crystal; symmetry; case; experiment; method; result
ordered InGa₀.₅Al₀.₅O₃; P6̄m2; -1.6% strain applied along the [0001] axis; -; PBE; avg. transverse strain εT 0.511 %
MgZn₂O₃; Cmc2₁; uniaxially strained by +1.6% along [010], zero transverse strain; MgZn2O3 (alloy, P63mc): band gap = 3.99 eV (film, optical transmission); HSE06@PBE; calculated smallest valence-to-conduction band gap at the same k-point 3.017 eV
ordered Sn₀.₅Si₀.₅O₂; P2; under biaxial strain of +2.4% in the (010) plane; -; HSE06; calculated smallest valence-to-conduction band gap at the same k-point 3.868 eV
VMoGeSi₃; Amm2; -; -; PET-OMat-S (machine-learned potential); "Hill shear modulus 130.4 GPa; Young's modulus (Voigt–Reuss–Hill average) 312.1 GPa"